Calculated properties

At the PBE+U level, cubic FeTl2KF6 [Fm-3m] shows a theoretical gap between filled and empty bands at the mesh's k-points, which can be wider than the band gap (0 if under 0.1 eV) of 4.11 eV.
At the HSE06@PBE level, trigonal SnSi3O8 [P3m1] shows a theoretical smallest direct gap of 5.120 eV.
According to LDA, gamma-Li3PO4 has a theoretical band gap of 5.91 eV. Experiment gives Li3PO4 (Pnma) a band gap of 8.0 eV (γ, single crystal).
According to PBEsol, triclinic Sn3PtP2 [P1] (ε_biax = -2.4% in the (001) plane) has a volume of 22.0 Å³ per atom.
According to PBE, monoclinic Al3InSb4 [Pm] (fixed InGa3Sb4 cell) has a mean distance to the nearest neighbour of 2.711 Å and a mean distance from the Al site to its 4 nearest neighbours of 2.709 Å.
At the WC level, orthorhombic WB4 [Immm] shows a volume of 8.5 Å³ per atom. Measurements on WB4 (P63/mmc) find a volume of 7.42 Å³/atom (diffraction).
According to AM05, orthorhombic ZnRh2Ge3 [Fmm2] (fixed Rh2CdGe3 cell) has a theoretical band gap of 0.00 eV.
At the PBE level, Pb2HfTiO6 [Pmm2] (+0.75% uniaxial strain along [010]) shows an energy relative to the unstrained cell of 0.390 meV/atom and a uniaxial stress, positive in tension of 1.286 GPa.
At the PBE+D3(BJ) level, tetragonal GaCuS2 [P4/mmm] (under uniaxial strain of -0.8% in the [001] direction) shows a mean transverse strain of 0.184 %.
According to PET-MAD-S 1.6 (machine-learned potential), rock-salt PbSe [Fm-3m] (remark: doubtful: it includes the strain energy of another functional's geometry) has an energy relative to the Pm-3m structure of -263.0 meV/atom.
According to PBEsol, tetragonal V2InAgO6 [P4/mmm] (P = 4 GPa) has a density of states within about 0.2 eV of the Fermi level of 0.390 states/eV per atom and a spin polarisation near the Fermi level of -5.11 %.
According to PET-OMat-S (machine-learned potential), orthorhombic K2TeOF4 [Cmcm] (P = 3 GPa) has a volume of 16.9 Å³ per atom. In experiments on K2TeOF4 (Cmcm) at ambient pressure, the volume is 17.95 Å³/atom (diffraction).
At the revTPSS level, chalcopyrite CdSnAs2 [I-42d] shows a volume of 28.5 Å³ per atom.
According to PBEsol, Cr2Te3 [P-31c] has an energy of formation of -0.14 eV per atom.
According to r2SCAN+rVV10, cubic FeSe [Fm-3m] (remark: not the ground state) has a density of states within about 0.2 eV of the Fermi level of 1.488 states/eV per atom, a mean Fermi velocity of 2.430 10⁵ m/s, a spin polarisation near the Fermi level of -72.75 % and a largest spin moment on one atom of 3.386 μB.
According to PBE+D3(BJ), trigonal VSeTe [P-3m1] has a density of 6.559 g/cm³, a mean distance to the nearest neighbour of 2.548 Å, a lattice constant a of 3.415 Å, a lattice constant c of 12.91 Å and a mean distance from the V site to its 6 nearest neighbours of 2.585 Å.